InI, two-dimensional crystal
functional: GGA-PBEsol
lattice parameter a: 4.767 Å
average distance from each atom to its closest neighbor: 3.165 Å
thickness between the outermost atoms: 3.478 Å
shortest center-to-vertex distance in the In coordination polyhedron: 3.165 Å
longest In–neighbour distance in the first coordination sphere: 3.385 Å

GeSnSSe₃, two-dimensional crystal
functional: HSEsol
calculated minimum direct band gap: 0.988 eV

face-centered cubic Sn
functional: AM05
density of states N(E) averaged over approximately E_F ± 0.2 eV: 0.526 states/eV per atom
average v_F: 15.30 10⁵ m/s
G_VRH: 6.42 GPa
modulus of elasticity (Hill average): 18.55 GPa
second-order elastic constant C11: 56.35 GPa
second-order elastic constant C12: 55.38 GPa
lab value: Sn (I41/amd): Young's modulus 55 GPa (298 K); Sn (tetragonal, I41/amd): shear modulus 18 GPa (298 K)

KAgIn₂Se₄ in I4̄
functional: HSEsol
calculated energy band gap: 1.33 eV

gamma-TiCu, +1.5% axial strain along [110] at fixed cross-section
functional: WC
density of states N(E) averaged over approximately E_F ± 0.2 eV: 0.629 states/eV per atom
average v_F: 3.747 10⁵ m/s

Cu₂CoAl in P3̄m1, +1.5% [0001] uniaxial strain
functional: GGA-PBE
lattice parameter a: 2.622 Å
unit-cell edge length c: 8.497 Å
density: 6.992 g/cm3
average distance from each atom to its closest neighbor: 2.594 Å
shortest center-to-vertex distance in the Co coordination polyhedron: 2.584 Å
longest Co–neighbour distance in the first coordination sphere: 2.622 Å

Nd2Ir2O7 in Fd-3m, +3% biaxial strain in the (001) plane
functional: GGA-PBE
remark: doubtful: the average over energy may be far from the value at the Fermi level itself, and can even change the other way
density of states N(E) averaged over approximately E_F ± 0.4 eV: 0.926 states/eV per atom
spin polarization near E_F: 52.72 %

Si₂GeN₄ in P2₁/m, +1% [010] uniaxial strain
functional: GFN1-xTB (tight binding)
hole conductivity effective mass (directional harmonic mean): 2.046 m_e
strain energy: 1.046 meV per atom
uniaxial stress (tension positive): 2.940 GPa

C₂Si in P3m1
functional: GGA-PBE
density: 3.206 g/cm3
average distance from each atom to its closest neighbor: 1.703 Å
lattice parameter a: 2.718 Å
unit-cell edge length c: 16.88 Å
mean bond length between the C site and its 4 nearest neighbours: 1.676 Å

Li2AuSn in F-43m
functional: GGA-PBEsol
density: 8.208 g/cm3
average distance from each atom to its closest neighbor: 2.787 Å
lattice parameter a: 6.437 Å
mean bond length between the Au site and its 8 nearest neighbours: 2.787 Å
lab value: a = 6.438 Å (diffraction)

ordered AlP₀.₇₅As₀.₂₅ in Amm2
functional: optB88-vdW
formation energy from the elements: -0.71 eV per atom

YTl2GaSe4 in P2/m, on the lattice of ScTl2GaSe4
functional: GGA-PBEsol
calculated energy band gap: 0.00 eV